Computed values

NaFeF3 (sodium iron trifluoride) (Cmcm) (biaxially strained by +1% in the (010) plane) was studied in DFT-PBE, where its net magnetic moment μ equals 0.8 μB per atom.
CuAu-ordered GaInSb2 (P-4m2) (under uniaxial strain of -1.6% in the [100] direction) was studied in DFT-r2SCAN (remark: doubtful: so small a gap may close between the k-points), where its calculated VBM–CBM gap equals 0.0 eV. Experiment gives unstrained Ga0.5In0.5Sb (alloy, F-43m) a band gap of 0.34 eV.
Within DFT-PBEsol, vanadium(IV) oxide(R) (biaxially strained by -2% in the (001) plane) is found to have a N(E) within ~0.2 eV of EF of 0.506 states/eV per atom, a spin polarization near the Fermi level of 91.86 %, a maximum spin magnetic moment on a single atom of 1.025 μ_B and a mean in-plane normal stress in the tension-positive convention of -9.485 GPa.
cubic CsPbBr3 (Pm-3m) (at 2 GPa) was studied in DFT-r2SCAN, where its calculated VBM–CBM gap equals 1.7 eV.
MgCdZn2Se4 (Cm) was studied in SevenNet-0 (machine-learned potential), where its bulk modulus B equals 50 GPa.
cubic strontium molybdenum trioxide was studied in DFT-PBE, where its cell parameter a equals 3.996 Å, its density equals 6.024 g/cm^3 and its avg. NN distance rNN equals 2.164 Å. Experiment gives SrMoO3 (Pm-3m) a = 3.975 Å (perovskite) and a density of 6.12 g/cm³ (perovskite, from unit-cell volume).
C5Nb2Si3 (R3m) was studied in MACE-MPA-0 (machine-learned potential), where its E_form equals -0.1 eV atom⁻¹.
SrCrO4 (strontium chromate(VI)) (I4_1/amd) was studied in DFT-PBEsol, where its bulk modulus B equals 66 GPa.
Rb2ZnCoCl6 (P-3m1) was studied in DFT-r2SCAN, where its average volume per atom equals 25 Å^3/atom.
C11b moly disilicide was studied in PET-OMat-S (machine-learned potential), where its bulk modulus B equals 203 GPa. When it is measured, the bulk modulus is 193.5 GPa (tetragonal, about 96% dense, 6.041 g/cc).
Within PET-MAD-S 1.6 (machine-learned potential), Au2LaSi2 (I4/mmm) (biaxially strained by -0.5% in the (001) plane) is found to have an elastic strain energy of 0.511 meV/atom and a mean in-plane normal stress in the tension-positive convention of -0.849 GPa.
LaCrGe3 (P63/mmc) (+3% biaxial strain in the (10-10) plane, other dimensions held) was studied in DFT (LDA), where its N(E) within ~0.2 eV of EF equals 0.411 states/eV per atom, its spin polarization near the Fermi level equals -49.26 % and its maximum spin magnetic moment on a single atom equals 1.399 μ_B. Measurements on unstrained LaCrGe3 (hexagonal perovskite, P63/mmc) find an ordered moment of 1.4 μB (for Cr, 5 K, neutron powder diffraction).